## Tl2SiTeO6 in P-31c
r2SCAN+rVV10 results
V/N: 15.9 Å3/atom

## Ba1 O6 Sr5 in No. 123
DFT (r2SCAN) results
V/N: 17.9 Å3/atom

## C4N5S3Cl3 in P21/m
r2SCAN+D4 results
V/N: 17.1 Å3/atom
observed: volume 17.36 Å³/atom (293 K, diffraction)

## P1 V1 W8 in No. 44, non-spin-polarized
DFT (r2SCAN) results
V/N: 15.4 Å3/atom

## K4PbO4 in P-1
DFT-PBE results
V/N: 22.6 Å3/atom
observed: volume 20.79 Å³/atom (diffraction)

## Cr1 Nb3 S6 in No. 182
r2SCAN+rVV10 results
V/N: 17.4 Å3/atom

## Cr3 Ir4 O14 in No. 136
r2SCAN+U results
V/N: 10.3 Å3/atom

## K1 Li2 Nb1 O4 in No. 152
r2SCANh results
V/N: 13.5 Å3/atom

## B1 F2 O2 Sb1 in No. 100
r2SCAN+D4 results
V/N: 11.2 Å3/atom

## Cd1 K2 Pb1 in No. 63
r2SCAN+rVV10 results
V/N: 37.6 Å3/atom
observed: Cd1 K2 Pb1 (Ama2): volume 38.04 Å³/atom (diffraction)

## Cs2HfTe3 in Cmcm
DFT-PBE results
V/N: 43.6 Å3/atom

## Li2 O4 Sr1 Ti1 in No. 121
r2SCANh results
V/N: 11.9 Å3/atom

## cesium ruthenate in No. 12
r2SCAN+rVV10 results
V/N: 21.9 Å3/atom

## O4 Os1 Rb2 in No. 12
DFT-PBE results
V/N: 21.5 Å3/atom

## Cu4 Na1 Sb2 in No. 166
DFT (r2SCAN) results
V/N: 18.9 Å3/atom

## Bi1 Cu1 Li3 O5 in No. 2
DFT (r2SCAN) results
V/N: 10.1 Å3/atom

## NaLa2SbO6 in P21/c
DFT-PBE results
V/N: 14.3 Å3/atom

## Mg1 Sr1 in No. 221
DFT (r2SCAN) results
V/N: 37.0 Å3/atom

## Ce1 Ir5 in No. 191
DFT-PBE results
V/N: 17.7 Å3/atom
observed: volume 17.43 Å³/atom (diffraction)

## Al1 Ir1 Mg1 in No. 62
DFT (r2SCAN) results
V/N: 15.5 Å3/atom

## selenium in No. 15
DFT-PBE results
V/N: 28.0 Å3/atom
observed: Se (P21/c): volume 30.28 Å³/atom (diffraction)

## monoclinic Pt3Si
DFT (r2SCAN) results
V/N: 14.9 Å3/atom

## sodium gadolinium sulfide in No. 166
r2SCAN+rVV10 results
V/N: 22.8 Å3/atom
observed: volume 23.27 Å³/atom (diffraction)

## Mn1 Ni1 O4 Ti1 in No. 74
DFT-PBEsol results
V/N: 10.5 Å3/atom